First-principles data

Compound & Symmetry & System & Theory & Remark & Result & measured \\
\hline
Cd32AlSe8S24 & Cm & no spin & r2SCAN+rVV10 & - & crystallographic density Dx 4.99 g cm⁻³; crystal binding energy relative to isolated atoms 2.90 eV atom⁻¹; total density of states (TDOS) at EF 0.043 per eV per atom & - \\
Sc6O5 & C2/m & - & r2SCAN & - & Wulff shape elongation 1.02; flatness of the equilibrium crystal habit 1; area fraction of the dominant facet family in the Wulff shape 47 %; area-weighted mean surface energy from the Wulff construction 1.137 J/m^2; E_f of a 5 nm nanoparticle -2.733 eV atom⁻¹; sphericity of the Wulff shape 0.88 & - \\
CdAs2O6 (10-12) & P-31m & - & r2SCAN & - & E_vac − E_VBM 7.63 eV & - \\
AgMg2InSe4 & Cm & interstitial Ag & a hydrogen-like model (on r2SCAN+rVV10's band mass) & a hydrogen-like estimate & donor transition level below the conduction band minimum 0.03 eV; deepest defect level measured from the nearest band edge 0.03 eV & - \\
MoSb2O4(TeO3)2 & C2/c & - & HSE06 & - & calculated electronic band gap 3.44 eV & - \\
LiSrIn4 & Immm & - & r2SCAN+rVV10 & - & magnetic moment 0.00 μ_B/atom & - \\
MnFeGa (010) & Pnma & - & r2SCAN & - & E_surf 1.86 J/m^2 & - \\
Ti2S & Pnnm & - & r2SCAN & - & magnetic moment 0.00 μ_B/atom & - \\
Gd11Ni4In9 (110) & Cmmm & - & r2SCAN & - & ΔE_H* (r2SCAN) -0.918 eV; CO adsorption energy using the regularized-restored SCAN (r²SCAN) functional -3.06 eV; E_ads(H) − E_ads(CO) (r²SCAN) 2.15 eV & - \\
MnP-type NiSi & Pnma & - & HSE06 & - & calculated electronic band gap 0.00 eV & band gap 0 eV (a metal, no gap) \\
Sr2ZnSi & P21/m & - & r2SCAN & - & atomic volume 29.5 Å³ per atom & - \\
β-PbTeO3 (110) & - & - & r2SCAN+rVV10 & - & E_surf 0.54 J/m^2 & - \\